Calculations on LaAgZr2O6 (space group P4/mmm) (at 8 GPa) with MACE-MPA-0 (machine-learned potential) yield a mean atomic volume of 13.7 Å3/atom.

With PBE, we obtain for altaite (PbTe) (remark: without LO-TO splitting) a highest Γ-point phonon frequency of 28 cm⁻¹. In the lab, PbTe (Fm-3m) shows a highest zone-centre phonon of 31.46 cm⁻¹ (rocksalt, 296 K, inelastic neutron scattering).

With PBEsol, we obtain for Zr2Ag (space group #139) (at 1.5 GPa) a relative change in volume ΔV/V0 of -1.323 %.

With PBEsol, we obtain for SnMgSiGeN4 (space group #8) (remark: doubtful) a directionally averaged hole effective mass (harmonic mean) of 0.610 m_e.

Calculations on ordered W0.25Mo0.75N (space group #186) with PBEsol yield a lowest zone-centre optic mode frequency (negative when imaginary) of 16.66 cm⁻¹.

Calculations on ordered In1.5Al0.5O3 (space group #146) with PBEsol (remark: doubtful: it includes the strain energy of another functional's geometry) yield a heat of formation of -1.98 eV per atom.

Calculations on Cs2PbSnI6 (space group #123) with PET-MAD-S 1.6 (machine-learned potential) yield a K0 of 16 GPa.

Calculations on WRe7 (space group #47) with PW91 yield a mean atomic volume of 15.2 Å3/atom.

Calculations on Ta2RuFe (space group #123) (on the lattice of V2RuFe) with r2SCAN yield a density of states N(E) averaged over approximately EF ± 0.2 eV of 0.583 states/eV per atom, a Fermi-surface average of vF of 4.635 10⁵ m/s, a spin polarisation in the vicinity of the Fermi level of 38.83 % and a maximum atom-resolved spin moment of 1.466 μ_B.

With HSE06@PBE, we obtain for AlB4N5 (space group #8) (at 12 GPa) a theoretical direct band gap of 3.878 eV.

Calculations on spinel MgTi2O4 with PBEsol (remark: doubtful) yield a net spin moment of 0.04 Bohr magnetons per atom.

With r2SCAN, we obtain for Sr2InSbO6 (space group P4/mmm) (on the lattice of Ba2InSbO6) a G_Hill of 59.41 GPa, an E_VRH of 151.9 GPa, a second-order elastic constant C11 of 245.5 GPa, a second-order elastic constant C12 of 65.81 GPa and a second-order elastic constant C13 of 53.32 GPa.